{"compound": "trigonal Fe3CoPtNi", "space_group": "#156", "method": "r2SCAN", "near-Fermi-level density of states (DOS, window half-width ≈ 0.2 eV) [states/eV per atom]": 0.589, "electron spin polarization in an energy window around E_F [%]": -58.30, "largest on-site spin moment [Bohr magnetons]": 2.881}
{"compound": "trigonal CaMg2Bi2", "space_group": "#164", "method": "r²SCAN+D3(BJ)", "calculated band gap [eV]": 1.05}
{"compound": "tetragonal IrMn", "space_group": "#123", "method": "PBE", "remark": "not the ground state", "near-Fermi-level density of states (DOS, window half-width ≈ 0.2 eV) [states/eV per atom]": 0.996, "average band velocity magnitude at E_F [10⁵ m/s]": 4.889, "electron spin polarization in an energy window around E_F [%]": 16.25, "Voigt–Reuss–Hill shear modulus [GPa]": 185.5, "Hill Young's modulus E_H [GPa]": 454.0, "stiffness matrix element C11 [GPa]": 586.0}
{"compound": "SnSiO4", "space_group": "F-43m", "method": "mBJ", "conduction-band effective mass [m_0]": 0.54}
{"compound": "tetragonal IrFe2Pt", "space_group": "#123", "method": "PBEsol", "net magnetic moment μ [μB/atom]": 0.00}
{"compound": "rhombohedral MgCuO2", "space_group": "#166", "method": "PBE", "formation enthalpy [eV per atom]": -1.41}
{"compound": "rhombohedral bismuth oxide (Bi2O3)", "space_group": "#167", "method": "PBE", "crystallographic density D_x [g cm⁻³]": 9.165, "mean nearest-neighbour distance [angstrom]": 2.290, "lattice parameter a [angstrom]": 6.378, "mean distance between the bismuth site and the 6 closest atoms [angstrom]": 2.414, "measured": "Bi2O3 (α (bismite), P21/c): density 9.371 g/cm³ (298 K, X-ray density)"}
{"compound": "monoclinic Ge3Si3N8", "space_group": "#5", "system": "+1% biaxial strain in the (010) plane", "method": "LDA", "remark": "doubtful", "direction-averaged hole mass m_h (harmonic mean) [m_0]": 1.407}
{"compound": "tetragonal Ag9InSnSb", "space_group": "#99", "method": "SevenNet-l3i5 (machine-learned potential)", "stiffness matrix element C44 [GPa]": 9.45, "Hill-averaged Poisson ratio": 0.434, "longitudinal sound velocity v_l (polycrystalline) [km s⁻¹]": 3.108, "shear sound speed (polycrystalline) [km s⁻¹]": 1.061, "Debye temperature derived from elastic moduli [K]": 133.3}
{"compound": "monoclinic HfGeN2", "space_group": "#12", "method": "PET-OMat-S (machine-learned potential)", "Voigt–Reuss–Hill shear modulus [GPa]": 70.59, "Hill Young's modulus E_H [GPa]": 177.9, "Hill-averaged Poisson ratio": 0.260, "longitudinal sound velocity v_l (polycrystalline) [km s⁻¹]": 4.926, "shear sound speed (polycrystalline) [km s⁻¹]": 2.805, "Debye temperature derived from elastic moduli [K]": 395.6}
{"compound": "monoclinic barium dititanate (BaTi2O5)", "space_group": "#12", "system": "-1.5% biaxial strain in the (001) plane", "method": "PBE", "direction-averaged hole mass m_h (harmonic mean) [m_0]": 4.702, "ΔE vs. the undeformed cell [meV per atom]": 4.235, "mean in-plane stress σ_∥ (positive = tensile) [GPa]": -3.363}
{"compound": "β-iron monoboride", "system": "-0.8% biaxial strain in the (001) plane", "method": "PBEsol", "volume [Å^3/atom]": 7.7, "measured": "unstrained FeB (Pnma): volume 8.23 Å³/atom (300 K, diffraction)"}